Crystal & Symmetry & System & Functional & Remark & Result & observed \\
\hline
He & Fm-3m & - & r2SCAN+rVV10 & - & phonon cut-off frequency ν_max 15 1/cm; mean phonon frequency 10 1/cm; Debye temp. (from avg. phonon frequency) 19 K; maximum phonon gap 0 1/cm; ZPE 1.8 meV atom⁻¹; c_v at 298 K 6.23 J/(g K) & - \\
YCo2In & Pmma & - & GGA-PBEsol & - & plasma energy ħω_p per spin 1.8 eV; density of states at the Fermi level per spin 0.67 per eV per atom; EPC constant λ (each spin) 1.60; λ_tr (each spin) 1.10 & - \\
CoAuSe2 & R-3m & - & r2SCAN+SOC & The undoped crystal's own electrons and holes change the coefficient by 10 μV/K or more up to 10²⁰ per cm³ at 300 K, up to 10²⁰ at 600 K and up to 10²¹ at 900 K, and the second set's often at heavier doping and lower temperature too. Those values, of which some even have their sign reversed, hang on the overlap, and on giving electrons and holes the same relaxation time. r2SCAN can close a real gap. HSE06 gives these bands a gap of 0.36 eV & undoped electrical conductivity over relaxation time at 300 K 12 ×10¹⁸ per Ω m s; undoped electrical conductivity over relaxation time at 600 K 16 ×10¹⁸ per Ω m s; undoped electrical conductivity over relaxation time at 900 K 22 ×10¹⁸ per Ω m s & - \\
InAl3Sb4 & P-43m & - & r2SCAN+SOC & The undoped crystal's own electrons and holes change the coefficient by 10 μV/K or more up to 10¹⁸ per cm³ at 900 K, and the second set's often at heavier doping and lower temperature too. Those values hang on the gap, and on giving electrons and holes the same relaxation time. r2SCAN usually makes a gap too narrow. HSE06 gives these bands a gap of 1.27 eV & S (undoped, τ ∝ 1/DOS, 600 K) -420 μV/K; S (undoped, τ ∝ 1/DOS, 900 K) -212 μV/K & - \\
LaNb7O19 & P321 & - & r²SCAN & - & NN Nb–O separation 1.85 Å; NN La–O separation 2.45 Å & - \\
PdSO3 & P2_1/m & - & r2SCAN+SOC & The undoped crystal's own electrons and holes change the coefficient by 10 μV/K or more up to 10¹⁹ per cm³ at 900 K, and the second set's often at heavier doping and lower temperature too. Those values hang on the gap, and on giving electrons and holes the same relaxation time. r2SCAN usually makes a gap too narrow. HSE06 gives these bands a gap of 2.38 eV & undoped electrical conductivity over relaxation time at 600 K 0.00051 ×10¹⁸ per Ω m s; undoped electrical conductivity over relaxation time at 900 K 0.029 ×10¹⁸ per Ω m s & - \\
Si2Se & Cmcm & free holes & HSE06+SOC & - & absolute Seebeck coefficient S(T = 300 K) at doping level N = 1e+18 cm⁻³ 408 μV/K; absolute Seebeck coefficient S(T = 300 K) at doping level N = 1e+19 cm⁻³ 217 μV/K; absolute Seebeck coefficient S(T = 300 K) at doping level N = 1e+20 cm⁻³ 70 μV/K & - \\
La2FeAlO6 & R-3 & 600 K & r2SCAN+U & - & frequency below which phonons contribute 50% of κ_L in 100 nm grains 133 1/cm; frequency below which phonons contribute 90% of κ_L in 100 nm grains 482 1/cm & - \\
kyanite (Al2SiO5) & P-1 & - & r²SCAN & without LO-TO splitting & highest-frequency Γ mode without LO–TO splitting 1021 1/cm & - \\
MnPS3 & P-31m & 600 K & r2SCAN+rVV10 & - & median speed of the phonons responsible for heat conduction along the hardest heat-flow direction 2.0 km/s; median lifetime of heat-carrying phonons along the direction of lowest thermal conductivity 14 ps & - \\
C12H12Br2CdN2O2 & P-1 & - & r2SCAN+rVV10 and r2SCAN & - & strongest infrared line wavenumber 1636 1/cm; integrated intensity of the strongest infrared absorption band 1106 km/mol; total integrated IR intensity 4117 km/mol; highest longitudinal-optic (LO) polar mode frequency 3199 1/cm & - \\
AgCd2GaO4 & I-42m & - & r2SCAN+SOC & The undoped crystal's own electrons and holes change the coefficient by 10 μV/K or more up to 10²⁰ per cm³ at 300 K, up to 10²¹ at 600 K and up to 10²¹ at 900 K, and the second set's often at heavier doping and lower temperature too. Those values, of which some even have their sign reversed, hang on the overlap, and on giving electrons and holes the same relaxation time. r2SCAN can close a real gap. HSE06 gives these bands a gap of 1.07 eV & undoped electrical conductivity over relaxation time at 300 K 1.9 ×10¹⁸ per Ω m s; undoped electrical conductivity over relaxation time at 600 K 4.6 ×10¹⁸ per Ω m s; undoped electrical conductivity over relaxation time at 900 K 7.9 ×10¹⁸ per Ω m s & - \\
InGa2F9 & P321 & 300 K & r²SCAN & - & Λ_median of heat-carrying phonons 18 nm; median v_g (heat carriers) 2.8 km/s; median τ_ph (heat carriers) 6.7 ps & - \\
Mg30CdZnO32 & P4/mmm & 300 K & r²SCAN & - & 50% thermal conductivity accumulation frequency 68 1/cm; 90% thermal conductivity accumulation frequency 284 1/cm & - \\
Sr2SnO4 & Cmce & - & r²SCAN & - & frequency-pressure slope of the highest phonon mode 10.6 cm-1/GPa; Grüneisen parameter of the highest-frequency mode 1.71; lowest Grüneisen parameter among modes from 50 cm-1 upward 0.2; K 124 GPa & Sr2SnO4 (I4/mmm): bulk modulus 122 GPa (powder, synchrotron XRD in a diamond anvil cell) \\
Cs2PdCl4 & P4/mmm & - & r2SCAN and r2SCAN+rVV10 & - & total (electronic + ionic) dielectric constant 4.4 & - \\